Calculated properties

We ran DFT-r2SCAN on La12PdAuIn4 (P-62m) and found that its cell volume per atom is 32.1 Å³/atom.
We ran r²SCAN+D4 on triclinic C₃H₆N₈ (#2) and found that its cell volume per atom is 8.4 Å³/atom. When C3H6N8 (P-1) is measured, the volume is 8.57 Å³/atom (150 K, diffraction).
We ran MACE-MPA-0 (machine-learned potential) on hexagonal Pd₃Sn (#194) and found that its cell volume per atom is 16.6 Å³/atom. In experiments on Pd3Sn (Pm-3m), the volume is 15.71 Å³/atom (diffraction).
We ran BEEF-vdW on cubic CoTi (#221) (-2% biaxial strain parallel to (110)) and found that its cell volume per atom is 13.0 Å³/atom.
We ran DFT-PBEsol on rhombohedral MnO (manganous oxide) (#166) (-1.2% biaxial strain parallel to (0001)) and found that its cell volume per atom is 10.3 Å³/atom. Experimentally, unstrained MnO (Fm-3m) has a volume of 10.98 Å³/atom (diffraction).
We ran DFT-PBEsol on triclinic CdMg₂O₄Zn (#1) (P1 ordered phase) and found that its cell volume per atom is 10.4 Å³/atom.
We ran DFT-r2SCAN on hexagonal In₂Pt₃ (#194) (uniaxial strain ∥ [1-100]: -3%) and found that its cell volume per atom is 18.7 Å³/atom.
When rhombohedral AuH₂Li (#166) is calculated with mBEEF, the cell volume per atom is 10.6 Å³/atom.
We ran DFT-HSE06 on hexagonal La₃Mg₃NiPd₂ (#189) and found that its cell volume per atom is 23.6 Å³/atom.
We ran DFT-PBEsol on tetragonal Al₃Ni₄Ti (#139) and found that its cell volume per atom is 12.1 Å³/atom.
When orthorhombic GaHg₃Sr₄ (#25) is calculated with DFT-HSE06, the cell volume per atom is 33.5 Å³/atom.
When monoclinic BaBiO3 (C2/m) (+1.5% biaxial strain in the (001) plane) is calculated with PET-OMAD-S (machine-learned potential), the cell volume per atom is 16.7 Å³/atom. In the lab, unstrained BaBiO3 (C2/m) shows a volume of 16.51 Å³/atom (diffraction).